Compound & Symmetry & System & Theory & Remark & Result & experimental value \\
\hline
C$_{10}$H$_{12}$N$_2$ & Cc & pressurized to 2 GPa & GW (G₀W₀@r²SCAN) & - & theoretical minimum direct band gap 4.944 eV & - \\
Mg2Sc6O & Fm-3m & -3.6% biaxial strain in the (001) plane & DFT-HSE06 & - & electronic DOS in a window of about ±0.2 eV centered on the Fermi energy 0.718 states/eV per atom; strain energy E$_s$ 20.41 meV atom⁻¹; ⟨σ$_∥$⟩ (tension positive) -4.659 GPa & - \\
CrZn12 & Im-3 & - & LDA (VWN) & not the ground state & magnetic moment per atom 0.16 μ_B/atom & - \\
Cu$_7$Ni$_3$ & C2/m & - & PET-OMat-S (machine-learned potential) & - & B$_0$ 162 GPa & - \\
A-type lutetia & - & - & DFT-PBEsol & - & a-axis length 3.563 angstrom; lattice constant c 5.718 angstrom; density ρ 10.51 g/cm^3; avg. NN distance r$_{NN}$ 2.215 angstrom & Lu2O3 (phase not stated): density = 9.42 g/cm³ (cubic) \\
hafnium germanate (HfGeO$_4$) & I4$_1$/amd & - & MACE-MPA-0 (machine-learned potential) & - & B$_0$ 199 GPa & HfGeO4 (I41/a): bulk modulus = 242 GPa (high-pressure angle-dispersive powder X-ray diffraction) \\
Zr$_2$BC & Cmcm & - & DFT-r2SCAN & - & cell volume per atom 13.5 Å³/atom & - \\
Ag2V2TiSe6 & P-31m & - & MACE-MPA-0 (machine-learned potential) & - & lowest zone-centre optic mode frequency (negative when imaginary) -59.35 1/cm & - \\
Cu$_2$Rh & Cmcm & - & DFT-r2SCAN & - & heat of formation 0.07 eV/atom & - \\
B$_2$AsSb & Aem2 & - & PBE0 & - & theoretical minimum direct band gap 2.228 eV & - \\
MoBaSbO$_6$ & P312 & - & WC & - & electronic DOS in a window of about ±0.2 eV centered on the Fermi energy 0.294 states/eV per atom & - \\
Ag$_2$NiCo & P$\bar{6}$m2 & - & TM & - & magnetic moment per atom 0.53 μ_B/atom & - \\
Sn$_2$In$_4$Ag$_2$Au$_3$Cu & Pmm2 & - & HISS & doubtful: it includes the strain energy of another functional's geometry & energy per atom referenced to the Fmm2 atomic arrangement 2.102 meV atom⁻¹ & - \\
Zr$_4$Sr$_3$BaO$_{12}$ & P$\bar{4}$2m & - & DFT-PBEsol & - & cell volume per atom 14.0 Å³/atom & - \\
TeSe & P63/mmc & - & DFT-HSE06 & - & electronic DOS in a window of about ±0.2 eV centered on the Fermi energy 0.558 states/eV per atom; mean magnitude of the group velocity on the Fermi surface 8.763 10⁵ m/s & - \\
Pt$_3$SSe$_3$Te$_2$ & Cm & (001) plane strained biaxially by +2% & PET-OMat-S (machine-learned potential) & - & strain energy E$_s$ 7.582 meV atom⁻¹; ⟨σ$_∥$⟩ (tension positive) 2.678 GPa & - \\
NaK$_2$GeOF$_5$ & I4mm & - & DFT-PBEsol & - & harmonic mean of the directional hole effective masses 2.474 m₀ & - \\
La2FeCdO6 & R-3 & - & DFT-PBEsol & doubtful & cell volume per atom 12.6 Å³/atom & - \\
tungsten diarsenide (WAs$_2$) & C2/m & (100) plane strained biaxially by +2.4% & DFT (LDA) & - & cell volume per atom 16.9 Å³/atom & - \\
Zr4AsSe5 & C2/m & +1.2% biaxial strain in the (001) plane & DFT-r2SCAN & - & cell volume per atom 24.2 Å³/atom & - \\
BiPtS & P2$_1$3 & - & PET-MAD-S 1.6 (machine-learned potential) & - & lowest zone-centre optic mode frequency (negative when imaginary) 52.16 1/cm & - \\
Ti$_2$HfP$_4$ & Immm & - & MACE-MPA-0 (machine-learned potential) & - & G$_{VRH}$ 49.42 GPa; modulus of elasticity (Hill average) 132.4 GPa; Poisson's ratio (Voigt–Reuss–Hill average) 0.340; v$_L$ (polycrystal) 5.769 km s⁻¹; polycrystalline transverse sound velocity 2.841 km s⁻¹; Debye temperature Θ$_D$ from the average sound velocity 381.5 K & - \\
YGe2TaO8 & I-4m2 & - & HSE03 & - & theoretical band gap 5.06 eV & - \\
W$_2$TaS$_2$Se$_4$ & P3m1 & - & DFT (LDA) & - & electronic DOS in a window of about ±0.2 eV centered on the Fermi energy 0.466 states/eV per atom & - \\
Sr2NI & R-3m & - & PET-OMat-S (machine-learned potential) & - & G$_{VRH}$ 24.29 GPa; modulus of elasticity (Hill average) 60.67 GPa; C$_{11}$ 81.06 GPa; C$_{12}$ 25.96 GPa; C$_{13}$ 18.95 GPa; C$_{33}$ 73.43 GPa & - \\
manganese tetraboride (MnB$_4$) & Immm & up-up-down magnetic order & WC & doubtful: it includes the strain energy of another functional's geometry & E − E(FM start) -4.999 meV per Mn atom & - \\
Mn7Ge & Fm-3m & - & DFT (LDA) & - & magnetic moment per atom 2.36 μ_B/atom & - \\
HfZrCo2Zn2 & Amm2 & +4.5% shear strain between [010] and [100] & DFT (LDA) & - & electronic DOS in a window of about ±0.2 eV centered on the Fermi energy 0.573 states/eV per atom & - \\
GaV$_2$B & P6$_3$/mmc & - & AM05 & - & heat of formation -0.39 eV/atom & - \\
PtW$_3$ & Pm$\bar{3}$n & lattice parameters set to V$_3$Pt values & DFT-PBEsol & - & G$_{VRH}$ 178.2 GPa; modulus of elasticity (Hill average) 484.7 GPa; C$_{11}$ 1052 GPa; C$_{12}$ 340.9 GPa; C$_{44}$ 107.8 GPa; Poisson's ratio (Voigt–Reuss–Hill average) 0.360 & - \\
Sn$_2$Hg$_2$Sr & P2$_1$/m & - & DFT (LDA) & doubtful: it includes the strain energy of another functional's geometry & heat of formation -0.40 eV/atom & - \\
hexagonal beryllium nitride & - & (0001) plane strained biaxially by +1.5% & DFT-HSE06 & - & a-axis length 2.872 angstrom; lattice constant c 9.652 angstrom; density ρ 2.651 g/cm^3; avg. NN distance r$_{NN}$ 1.691 angstrom; shortest center-to-vertex distance in the N coordination polyhedron 1.658 angstrom; maximum first-shell bond length around nitrogen 1.822 angstrom & unstrained Be3N2 (hexagonal high-temperature form, P63/mmc): a = 2.841, c = 9.693 Å; unstrained Be3N2 (β, hexagonal, P63/mmc): density = 2.71 g/cm³ (theoretical density) \\